Simulation summary

CaSi7N10 (Pc) / diffusion Monte Carlo on cohesion (with LDA's fixed nodes, against r2SCAN) / DMC correction to the cohesive energy 0.04 eV atom⁻¹
La2SbTe3 (P4/nmm) / r2SCAN+rVV10 / incompressibility 58 GPa
ZrTa2C3 (Immm) / r2SCAN / ρ_calc 11.60 g cm⁻³ / decomposition energy (negative if stable) 11 meV per atom / atomisation energy per atom 8.22 eV atom⁻¹ / DOS at the Fermi level 0.27 per eV per atom
Ti6AuGa5 (Immm), (123) surface / r2SCAN / surface energy γ 1.6 J m-2
alpha-ThSi2-type LaGe2 (I41/amd), compare: elements / RPBE / V_RPBE 25.04 Å^3/atom / RPBE formation energy -0.664 eV atom⁻¹
Y3Zr2N4 (C2/m) / r2SCAN, harmonic / r2SCAN-calculated lowest optical vibrational frequency at Γ (minus sign for imaginary modes) 140 cm^-1 / largest vibrational wavenumber at the Brillouin-zone centre (r2SCAN, LO shift omitted) 527 cm^-1 / min. cell-doubling phonon freq. (r2SCAN, imaginary as negative) 79 cm^-1 / frequency of the most unstable phonon mode from r2SCAN (negative, or 0 if all modes are stable) 0 cm^-1 / highest frequency in the r²SCAN phonon dispersion 530 cm^-1 / phonon DOS centroid (r2SCAN) 293 cm^-1
Ag3AsSe4 (Pmn21) / r2SCAN / formation energy -0.1 eV atom⁻¹
LiAg4F5 (I4), (101) surface / r2SCAN+rVV10 (remark: may be polar) / surface energy γ 0.8 J m-2
LiCl (P63mc) / r2SCAN+rVV10 / ρ_calc 1.75 g cm⁻³ / decomposition energy (negative if stable) 19 meV per atom / atomisation energy per atom 3.57 eV atom⁻¹ [measured: LiCl (Fm-3m): cohesive energy = 689.66 kJ/mol (298 K); LiCl (rock salt, Fm-3m): density = 2.068 g/cm³ (295 K, X-ray density)]
Sr2Ca2As2O (I4/mmm) / r2SCAN+rVV10 / calculated bandgap 1.4 eV
Ga2Si2O7 (P21/c) / r2SCANh / volume per atom 11 Å^3/atom
Cs2SiP2 (Ibam) / r2SCAN / ρ_calc 3.53 g cm⁻³ / decomposition energy (negative if stable) -119 meV per atom / atomisation energy per atom 3.18 eV atom⁻¹
BSe2 (P21/c) / r2SCAN+rVV10 / volume per atom 24 Å^3/atom
beta-FeMoO4 / r2SCAN+U+rVV10 / ρ_calc 4.39 g cm⁻³ / decomposition energy (negative if stable) 40 meV per atom [measured: density = 4.368 g/cm³ (β (MnMoO4 type, monoclinic), X-ray density)]
Sr3Si2As4 (C2/c) / r2SCAN / magnetic moment 0.0 μB per atom
BaAgAs (P63/mmc) / r2SCAN / volume per atom 28 Å^3/atom [measured: volume = 27.32 Å³/atom (diffraction)]
ZnRuO4 (P2/c), no spin / r2SCAN / formation energy -1.1 eV atom⁻¹
WNi2 (Immm) / r2SCAN / occupied W d-band center -3.43 eV
Li2B2S5 (Cmcm) / r2SCAN+rVV10 / ρ_calc 1.88 g cm⁻³ / decomposition energy (negative if stable) 29 meV per atom / atomisation energy per atom 4.27 eV atom⁻¹
BaCdS2 (Pnma) / r2SCAN+rVV10 / magnetic moment 0.0 μB per atom
TmPt2B (P6222), (10-11) surface / r2SCAN / surface energy γ 1.9 J m-2
KLiTiF6 (P312) / r2SCAN / magnetic moment 0.0 μB per atom
Sb(AsF6)(OH)Cl3 (Pnma) / diffusion Monte Carlo on cohesion (with LDA's fixed nodes, against r2SCAN+rVV10) / DMC correction to the cohesive energy -0.08 eV atom⁻¹
Ti2Ni-type Hf2Co / r2SCAN / ρ_calc 12.91 g cm⁻³ / decomposition energy (negative if stable) 85 meV per atom / atomisation energy per atom 6.01 eV atom⁻¹ / DOS at the Fermi level 0.80 per eV per atom